According to r2SCAN, Fe4TiSi3 (P4/mmm) (under biaxial strain of +2% in the (001) plane) has an a of 4.005 angstrom, a lattice parameter c of 5.497 angstrom, a crystal density of 6.695 g/cm³, an average distance from each atom to its closest neighbor of 2.415 angstrom, a d_min(Ti–first shell) of 2.458 angstrom and a longest Ti–X distance (X = first-shell neighbor) of 2.458 angstrom.
According to PBEsol, CrPd8 (I4/mmm) (spins alternating (001) planes) has an a of 8.187 angstrom, a lattice parameter c of 3.847 angstrom, a crystal density of 11.64 g/cm³ and an average distance from each atom to its closest neighbor of 2.688 angstrom.
According to r2SCAN+rVV10, PbSnSe2 (Amm2) has an a of 4.324 angstrom, a lattice parameter b of 4.271 angstrom, a lattice parameter c of 11.91 angstrom, a crystal density of 7.306 g/cm³ and an average distance from each atom to its closest neighbor of 2.765 angstrom.
At the r2SCAN level, Nb8Fe (Fmmm) (8 GPa) shows an a of 4.502 angstrom, a lattice parameter b of 9.659 angstrom, a lattice parameter c of 13.59 angstrom, a crystal density of 8.984 g/cm³, an average distance from each atom to its closest neighbor of 2.710 angstrom and a d_min(Fe–first shell) of 2.714 angstrom.
At the HSE06 level, CuGaSnSe4 (I-4) shows an a of 5.657 angstrom, a lattice parameter c of 11.12 angstrom, a crystal density of 5.301 g/cm³, an average distance from each atom to its closest neighbor of 2.449 angstrom, a d_min(Cu–first shell) of 2.457 angstrom and a longest Cu–X distance (X = first-shell neighbor) of 2.457 angstrom. In the lab, CuGaSnSe4 (tetragonal) shows a density of 5.49 g/cm³ (experimental).
At the r2SCAN level, MgLaNi2As2 (P-3m1) shows an a of 4.123 angstrom, a lattice parameter c of 7.047 angstrom, a crystal density of 6.890 g/cm³ and an average distance from each atom to its closest neighbor of 2.564 angstrom.
At the r2SCAN level, NiAgAl2 (Imm2) shows an a of 2.840 angstrom, a lattice parameter b of 8.172 angstrom, a lattice parameter c of 4.902 angstrom, a crystal density of 6.437 g/cm³ and an average distance from each atom to its closest neighbor of 2.522 angstrom.
According to r2SCAN+rVV10, Pb2In2S3Po2 (P-3m1) (under biaxial strain of +1.6% in the (0001) plane) has an a of 4.259 angstrom, a lattice parameter c of 16.48 angstrom, a crystal density of 7.428 g/cm³, an average distance from each atom to its closest neighbor of 2.949 angstrom, a d_min(Po–first shell) of 2.924 angstrom and a longest Po–X distance (X = first-shell neighbor) of 2.924 angstrom.
According to r2SCAN, Nb3Mo5 (Imm2) has an a of 3.200 angstrom, a lattice parameter b of 4.524 angstrom, a lattice parameter c of 18.14 angstrom, a crystal density of 9.588 g/cm³ and an average distance from each atom to its closest neighbor of 2.738 angstrom.
At the PBEsol level, Hf3Zr2CrN6 (P2/m) (uniaxial [100] strain of -1%) shows an a of 5.380 angstrom, a lattice parameter b of 3.166 angstrom, a lattice parameter c of 7.737 angstrom, a crystal density of 10.76 g/cm³, an average distance from each atom to its closest neighbor of 2.184 angstrom and a d_min(N–first shell) of 2.140 angstrom.
According to HSE06, cubic potassium manganese trichloride (4 GPa) has an a of 4.884 angstrom, a crystal density of 2.857 g/cm³, an average distance from each atom to its closest neighbor of 2.644 angstrom, a d_min(Cl–first shell) of 2.442 angstrom, a longest Cl–X distance (X = first-shell neighbor) of 2.442 angstrom and a ΔV/V of -9.034 %. In experiments on KMnCl3 (tetragonal perovskite) at ambient pressure, the density is 2.67 g/cm³ (flotation in toluene).
At the HSE06 level, Ba3In2As2P2 (Cm) shows an a of 14.92 angstrom, a lattice parameter b of 4.430 angstrom, a lattice parameter c of 10.32 angstrom, a crystal density of 5.064 g/cm³, an average distance from each atom to its closest neighbor of 2.786 angstrom and an interaxial angle β in the conventional cell of 124.9 degrees.
According to r2SCAN, K2CeAg2S4 (C2/m) (-3% uniaxial strain along [001]) has an a of 14.99 angstrom, a lattice parameter b of 4.155 angstrom, a lattice parameter c of 7.419 angstrom, a crystal density of 4.296 g/cm³, an average distance from each atom to its closest neighbor of 2.698 angstrom and a d_min(Ce–first shell) of 2.768 angstrom.
At the r2SCAN+rVV10 level, C12H28NiP2Se4 (P21/c) (4.5 GPa) shows an a of 8.692 angstrom, a lattice parameter b of 9.835 angstrom, a lattice parameter c of 12.03 angstrom, a crystal density of 2.519 g/cm³, an average distance from each atom to its closest neighbor of 1.237 angstrom and a d_min(P–first shell) of 1.798 angstrom. Measurements on C12H28NiP2Se4 (P21/c) find a = 9.287 Å (single crystal, 100 K, single-crystal X-ray diffraction, on the paper's own axes).
According to HSE06, strontium tin oxide (SrSnO3) (Imma) (under biaxial strain of +1% in the (100) plane) has an a of 5.681 angstrom, a lattice parameter b of 8.131 angstrom, a lattice parameter c of 5.814 angstrom, a crystal density of 6.290 g/cm³, an average distance from each atom to its closest neighbor of 2.156 angstrom and a d_min(O–first shell) of 2.058 angstrom. Measurements on unstrained SrSnO3 (perovskite, Pnma) find a density of 6.434 g/cm³ (from unit-cell volume).
According to r2SCAN+rVV10, Sn3Si3C4Ge2 (P3m1) (1 GPa) has an a of 3.349 angstrom, a lattice parameter c of 20.43 angstrom, a crystal density of 5.305 g/cm³, an average distance from each atom to its closest neighbor of 2.060 angstrom, a d_min(Sn–first shell) of 2.082 angstrom and a longest Sn–X distance (X = first-shell neighbor) of 2.257 angstrom.
According to r2SCAN, Rh2Pd3 (R-3m) has an a of 2.740 angstrom, a lattice parameter c of 33.41 angstrom, a crystal density of 12.04 g/cm³, an average distance from each atom to its closest neighbor of 2.693 angstrom, a d_min(Rh–first shell) of 2.629 angstrom and a longest Rh–X distance (X = first-shell neighbor) of 2.740 angstrom.
At the PBEsol level, FeCuBi2O6 (R3) (remark: not the ground state) shows an a of 5.500 angstrom, a lattice parameter c of 13.30 angstrom, a crystal density of 9.054 g/cm³ and an average distance from each atom to its closest neighbor of 1.994 angstrom.
According to rev-vdW-DF2, CaB2F8 (P-3m1) (under biaxial strain of -0.8% in the (0001) plane) has an a of 5.593 angstrom, a lattice parameter c of 5.048 angstrom, a crystal density of 2.595 g/cm³, an average distance from each atom to its closest neighbor of 1.484 angstrom, a d_min(B–first shell) of 1.373 angstrom and a longest B–X distance (X = first-shell neighbor) of 1.429 angstrom.
At the PBEsol level, InF3 (R-3c) (+0.75% biaxial strain in the (0001) plane) (remark: doubtful) shows an a of 5.385 angstrom and a lattice parameter c of 14.49 angstrom. In experiments on unstrained InF3 (R-3c), a = 5.41, c = 14.377 Å (diffraction).
According to r2SCAN+rVV10, SrGe2I6 (C2/m) (-2% biaxial strain in the (001) plane) has an a of 18.24 angstrom, a lattice parameter b of 4.292 angstrom, a lattice parameter c of 9.064 angstrom, a crystal density of 4.748 g/cm³, an average distance from each atom to its closest neighbor of 3.024 angstrom and a d_min(I–first shell) of 2.960 angstrom.
At the r2SCAN level, Pb3ZrTi2O9 (Cm) shows an a of 10.16 angstrom, a lattice parameter b of 5.635 angstrom, a lattice parameter c of 7.013 angstrom, a crystal density of 7.882 g/cm³, an average distance from each atom to its closest neighbor of 2.017 angstrom and an interaxial angle β in the conventional cell of 92.49 degrees.
According to PBEsol, RuRhCo6 (Pmm2) (under biaxial strain of +1% in the (001) plane) has an a of 2.575 angstrom, a lattice parameter b of 8.069 angstrom, a lattice parameter c of 4.383 angstrom, a crystal density of 10.16 g/cm³, an average distance from each atom to its closest neighbor of 2.461 angstrom and a d_min(Rh–first shell) of 2.537 angstrom.
According to r2SCAN, MgLa2CoO6 (R-3) (uniaxial [0001] strain of +1.6%) has an a of 5.448 angstrom, a lattice parameter c of 13.38 angstrom, a crystal density of 6.619 g/cm³, an average distance from each atom to its closest neighbor of 2.004 angstrom, a d_min(Co–first shell) of 1.874 angstrom and a longest Co–X distance (X = first-shell neighbor) of 1.874 angstrom.